Computed values

Task: estimate the r²SCAN result for Al₃InN₃As in P3m1, no. 156.
Answer: volume 14.3 Å³/atom

Q: What does r²SCAN give for Cu2CoCrO4 in C2/m?
A: The volume is 10.3 Å³/atom.

Q: What does evGW@r²SCAN give for C₂BiO₃ in C2/m, no. 12 (under biaxial strain of -2.4% in the (100) plane, other dimensions fixed)?
A: The calculated smallest direct gap is 4.804 eV.

Q: What does r²SCAN give for Pb₂SnS₂I₂ in C2/m, no. 12?
A: The calculated band gap is 1.18 eV.

Q: What does HSE give for Al4NAs3 in Amm2 (+1% biaxial strain in the (010) plane) (remark: without LO-TO splitting)?
A: The highest zone-center phonon is 561 cm-1.

Q: What does r²SCAN give for VZnAgSO₃ in P1, no. 1?
A: The electron effective mass is 1.64 m_e.

Q: What does r²SCAN+D3(BJ)-ATM give for AlZnMgCuS₄ in I4̄, no. 82?
A: The static dielectric constant is 7.6.

Task: estimate the GGA-PBEsol result for AgRu₂Mg₃ in P4/mmm, no. 123.
Answer: formation energy 0.11 eV/atom

Q: What does vdW-DF2 give for Mg2PbSiSb4 in I-4 (+1.6% biaxial strain in the (001) plane)?
A: The volume is 37.0 Å³/atom.

Q: What does r²SCAN give for Au₅Ta in C2/m, no. 12 (pressurized to 6 GPa)?
A: The volume is 17.0 Å³/atom.

Q: What does HSE03 give for PbCdCu₂S₂Se₂ in C2, no. 5?
A: The volume is 23.9 Å³/atom.

Q: What does HSE12s give for Sr3CaCl8 in I4/mmm?
A: The volume is 27.6 Å³/atom.

Task: estimate the GGA-PBEsol result for TiCu₂Ag₂Te₄ in I4̄2m, no. 121 (under biaxial strain of +1.5% in the (001) plane, other dimensions fixed).
Answer: calculated band gap 0.99 eV

Task: estimate the rev-vdW-DF2 result for CdLi₂SiSe₄ in I4̄, no. 82.
Answer: lowest optical phonon at the zone centre (negative if imaginary) 52.27 cm⁻¹

Task: estimate the HISS result for PtPd₂Nb in P4/mmm, no. 123.
Answer: calculated band gap 0.00 eV

Task: estimate the SOGGA11 result for Li₂SiS₃ in Cmc2₁, no. 36 (pressurized to 8 GPa).
Answer: mean electronic relative permittivity 4.732 and long-wavelength refractive index (mean over directions) 2.175

Q: What does GGA-PBEsol give for Al₂Ba₃ in P3̄m1, no. 164 (remark: doubtful: the cell is unstable against strain in DFT)?
A: The elastic constant C11 is 19.58 GPa, the elastic constant C12 is 21.99 GPa, the elastic constant C13 is 7.40 GPa, the elastic constant C33 is 36.94 GPa and the elastic constant C44 is 9.04 GPa.

Q: What does vdW-DF-C09 give for ZnAg₂SiS₂Te₂ in C2, no. 5?
A: The electron effective mass is 0.13 m_e.

Task: estimate the MACE-MPA-0 (machine-learned potential) result for MgZn3SeSTe2 in Pm.
Answer: bulk modulus 47 GPa

Q: What does DFT-LDA give for Pb₆SiO₈ in F4̄3m, no. 216?
A: The bulk modulus is 44 GPa.

Task: estimate the DFT-LDA result for delafossite GaCuO₂.
Answer: volume 10.5 Å³/atom
As measured, it has a volume of 11.32 Å³/atom (diffraction).

Task: estimate the AM05 result for Zn₂BaSb in P4mm, no. 99.
Answer: resistivity times mean free path, ρλ (in the basal plane) 22.82 10⁻¹⁶ Ω m² and resistivity times mean free path, ρλ (along c) 24.70 10⁻¹⁶ Ω m²

Task: estimate the HSE result for Si₅C₂Ge₃ in R3m, no. 160 (pressurized to 6 GPa).
Answer: calculated band gap 0.00 eV

Task: estimate the GGA-PBEsol result for CuAgHgSnS4 in I-4 (+0.75% biaxial strain in the (001) plane).
Answer: energy relative to the unstrained cell 0.431 meV/atom and mean in-plane stress, positive in tension 0.414 GPa